crystal, symmetry, method, energy of formation [eV/atom], observed
Lu2Sc2Os, I4/mmm, PBEsol, -0.11, -
SrCaPt, "Pnma, no. 62", r²SCAN, -0.78, -
MoSeS, "P-6m2, no. 187", HSE06+D3, -0.85, -
Lu2Rh3Pt, "R-3m, no. 166", PBEsol, -0.82, -
ordered HgI1.5Cl0.5, "C2, no. 5", HSE06+D3, -0.44, -
SnSe, Ama2, r²SCAN, -0.44, "SnSe (Pnma): formation enthalpy = -91 kJ/mol, or -0.47 eV/atom (298 K, thermochemical tables)"
Mg6PtAl2, P-62m, r²SCAN, -0.25, -
Zn2In(BO3)Br2, "R3, no. 146", r²SCAN, -1.62, -
USi3, "Pm-3m, no. 221", r²SCAN, -0.31, "formation enthalpy = -31.6 kcal/mol, or -0.343 eV/atom (298 K)"
2H-CuInO2, "P63/mmc, no. 194", r²SCAN, -1.33, -
Ti36Al20N21, "P3m1, no. 156", r²SCAN, -1.31, -
MgScAlO4, "R3m, no. 160", r²SCAN, -3.38, -
NaNbMoB6, R3m, r²SCAN, -0.41, -
Mg2Mo3C, "P4132, no. 213", PBEsol, 0.15, -
Sr2PdH6, Fm-3m, r²SCAN, -0.47, -
Li2In2SiSe4, "Ibam, no. 72", r2SCAN+rVV10, -0.76, -